Calculated properties

- orthorhombic TaNbMo2S8 in Imm2, biaxially strained by +2% in the (010) plane: PBE+D3(BJ) longest Ta–neighbour distance in the first coordination sphere 2.466 Å, lattice strain perpendicular to the (010) planes -0.501 %
- rock-salt germanium selenide: r2SCAN (remark: doubtful: it includes the strain energy of another functional's geometry) formation enthalpy -0.1 eV per atom [measured: GeSe (Pnma): formation enthalpy = -0.261 eV/atom (298.15 K, fluorine combustion calorimetry)]
- rhombohedral BaHgF4 in R-3m: PBE volume 18 Å^3/atom
- hexagonal gallium nitride: LDA modulus of rigidity (Hill average) 111.5 GPa, Hill Young's modulus EH 281.7 GPa, C11 360.3 GPa, C12 135.3 GPa, C13 98.53 GPa [measured: shear modulus = 123 GPa (isotropic average of measured elastic constants), Young's modulus = 287 GPa (wurtzite), C11 = 390 GPa (single crystal, 300 K), C12 = 145 GPa (single crystal, 300 K), C13 = 106 GPa (wurtzite, single crystal, bulk)]